Experimentally, LiH (Fm-3m) has a volume of 8.16 Å³/atom (diffraction). According to r²SCAN, LiH in Fm-3m has a mean atomic volume of 8.0 Å^3/atom. According to r2SCAN+rVV10, NdPt3Be2 in P6/mmm has a mean atomic volume of 15.2 Å^3/atom. According to r²SCAN, C4 Hf1 Nb4 Sn1 in R-3m has a mean atomic volume of 13.4 Å^3/atom. Experimentally, SrNb2O6 (P21/c) has a volume of 13.18 Å³/atom (diffraction). At the r²SCAN level, SrNb2O6 in P-31m shows a mean atomic volume of 14.4 Å^3/atom. At the r²SCAN level, Al1 F5 Pb1 in P2₁/m shows a mean atomic volume of 12.9 Å^3/atom. At the r²SCAN level, La1 Ru1 Si2 Tc1 in I-4m2 shows a mean atomic volume of 18.2 Å^3/atom. According to r2SCAN+rVV10, LiNbO3-type ZnSnO3 in R3c has a mean atomic volume of 11.2 Å^3/atom. As measured, Bi1 K1 P2 Se6 (P21) has a volume of 27.13 Å³/atom (diffraction). According to r2SCAN+rVV10, Bi1 K1 P2 Se6 in P2₁ has a mean atomic volume of 27.0 Å^3/atom. According to r²SCAN, Ac1 Ca2 O6 Sb1 in Pc has a mean atomic volume of 14.0 Å^3/atom. When Al1 La1 O3 (Pm-3m) is measured, the volume is 11.11 Å³/atom (diffraction). According to r²SCAN, Al1 La1 O3 in I4/mcm has a mean atomic volume of 10.9 Å^3/atom. At the r2SCAN+rVV10 level, Cl2 Pb1 Sn1 in R-3m shows a mean atomic volume of 41.9 Å^3/atom. According to r²SCAN, Al1 Ga2 Nb1 in I4/mmm has a mean atomic volume of 15.5 Å^3/atom. At the r2SCAN+rVV10 level, K2 P2 Ti1 in Ibam shows a mean atomic volume of 28.7 Å^3/atom. As measured, SbOF (Pnma) has a volume of 16.62 Å³/atom (diffraction). According to r2SCAN+D4, L-SbOF has a mean atomic volume of 16.1 Å^3/atom. At the HSE06+D3 level, Cu1 Ge2 P3 in Cmc2₁ shows a mean atomic volume of 18.5 Å^3/atom. At the r²SCAN level, Be2 Pt2 Th1 in I4/mmm shows a mean atomic volume of 16.0 Å^3/atom. At the r²SCAN level, RbBiTe2 in R-3m shows a mean atomic volume of 39.2 Å^3/atom. At the r2SCAN+rVV10 level, Cl9 Eu1 in P1 shows a mean atomic volume of 27.7 Å^3/atom. According to r²SCAN, Ni1 Ti2 W3 in P4/mmm has a mean atomic volume of 15.1 Å^3/atom. At the r²SCAN level, SrMg2Hg in Cmcm shows a mean atomic volume of 27.9 Å^3/atom. According to GGA-PBE, Ge3 Sc1 Y4 in P-31m has a mean atomic volume of 24.1 Å^3/atom. According to r²SCAN, Cs2 Mo1 O5 Rb2 in C2 has a mean atomic volume of 22.2 Å^3/atom. According to r²SCAN, O5 Pb2 U1 in C2/c has a mean atomic volume of 16.7 Å^3/atom. Experimentally, MgAuSn (F-43m) has a volume of 21.95 Å³/atom (diffraction). At the GGA-PBEsol level, half-Heusler MgAuSn shows a mean atomic volume of 22.1 Å^3/atom. At the r²SCAN level, Al1 Cs2 F6 Rb1 in Fm-3m shows a mean atomic volume of 18.4 Å^3/atom. According to r2SCAN+rVV10, LiGaGeSe4 in I-4 has a mean atomic volume of 24.2 Å^3/atom. Experimentally, Al2 Mg1 S4 (Pnma) has a volume of 19.10 Å³/atom (diffraction). At the r2SCAN+rVV10 level, Al2 Mg1 S4 in I-4 shows a mean atomic volume of 21.8 Å^3/atom. At the r²SCAN level, B3 Na2 O10 Sm3 in P1 shows a mean atomic volume of 13.0 Å^3/atom. In the lab, AlF3 (R-3c) shows a volume of 10.90 Å³/atom (diffraction). According to r2SCAN+rVV10, α-AlF3 in R-3c has a mean atomic volume of 10.4 Å^3/atom. According to r²SCAN, Au1 F2 Na1 in R-3m has a mean atomic volume of 14.9 Å^3/atom. According to r2SCAN+rVV10, Br2 O1 Sr2 in Ibam has a mean atomic volume of 26.9 Å^3/atom. When CdSe (P63mc) is measured, the volume is 28.05 Å³/atom (diffraction). At the r²SCAN level, CdSe in Fm-3m shows a mean atomic volume of 23.0 Å^3/atom.